Simulation summary

SnPb2ZnTe4 (space group P2/m) / PBEsol / E_f: -0.3 eV per atom
AlWO4 (space group C2/m), +1% biaxial strain in the (010) plane, other dimensions held / PET-OMat-S+D3(BJ) (machine-learned potential) (remark: doubtful) / strain energy Es: 3.490 meV atom⁻¹ / average of the two in-plane principal stresses (tension taken as positive): 5.191 GPa
Ga2InAlAs3Sb (space group Amm2), +3% biaxial strain in the (001) plane / PBEsol (remark: without LO-TO splitting) / maximum zone-center phonon frequency (no LO-TO splitting): 305 1/cm
MoWSc2 (space group P4mm) / PET-OMat-S (machine-learned potential) / E_f: 0.0 eV per atom
CaBaS2 (space group R-3m) / LAK / calculated smallest direct gap: 3.157 eV
NiCo4 (space group Immm) / MS0 / electronic DOS in a window of about ±0.2 eV centered on the Fermi energy: 0.642 states/eV per atom / spin polarization ratio near the Fermi energy: -52.18 % / largest local magnetic moment (spin contribution): 1.766 Bohr magnetons
Zn3CdS4 (space group P3m1) / PET-MAD-S 1.6 (machine-learned potential) / κl,avg (300 K): 9.584 W m-1 K-1 / lattice thermal conductivity κ⊥ (normal to c) at 300 K: 10.74 W m-1 K-1 / κL along the c axis at 300 K: 7.272 W m-1 K-1 / orientation-averaged phonon thermal conductivity at 300 K for isotopically pure material: 10.10 W m-1 K-1
IrPdGeSi (space group Cmmm) / SevenNet-l3i5 (machine-learned potential) (remark: doubtful: it relaxed to a cell whose proportions differ from the given one's by over 8%) / E_f: -0.4 eV per atom
CrCu2S4 (space group P-42m) / SCAN0 / calculated bandgap energy: 2.1 eV
CsO3I (space group R3m) / HSEsol / calculated bandgap energy: 4.5 eV; vs expt.: band gap 4.2 eV (powder)
Ga2CoNb (space group P4/mmm), -3% uniaxial strain along [100], other dimensions held / r2SCAN / average distance from each atom to its closest neighbor: 2.535 Å / shortest Nb–X distance (X in the first shell): 2.806 Å / maximum first-shell bond length around niobium: 2.893 Å
AlN, +2.25% shear strain between [0001] and [1-100] / HSE06 / calculated smallest direct gap: 5.621 eV / strain energy Es: 2.015 meV atom⁻¹ / shearing stress: 2.770 GPa; vs expt.: unstrained AlN (2H, P63mc): band gap 6.2 eV (300 K)